[SevenNet-0 (machine-learned potential)] MnBiS2Cl (space group C2/m), +3% biaxial strain in the (001) plane: mean atomic volume = 23.8 Å^3/atom; vs experiment: unstrained MnBiS2Cl (Pnma): volume 22.68 Å³/atom (diffraction)
[r2SCAN] GeSi2C2Sn (space group Imm2, orthorhombic): density of states within about 0.2 eV of the Fermi energy = 0.262 states/eV per atom
[optB88-vdW] Al4ZrC4 (aluminum zirconium carbide) (space group P-3m1, trigonal): density of states within about 0.4 eV of the Fermi energy = 0.119 states/eV per atom
[r2SCAN] TaVCN (space group P31m, trigonal): lattice constant a = 5.035 Å, c = 5.512 Å, volumetric mass density = 10.62 g/cc, mean nearest-neighbour distance = 2.142 Å, shortest bond length from V to its first coordination sphere = 2.110 Å, largest V–ligand distance in the first coordination shell = 2.137 Å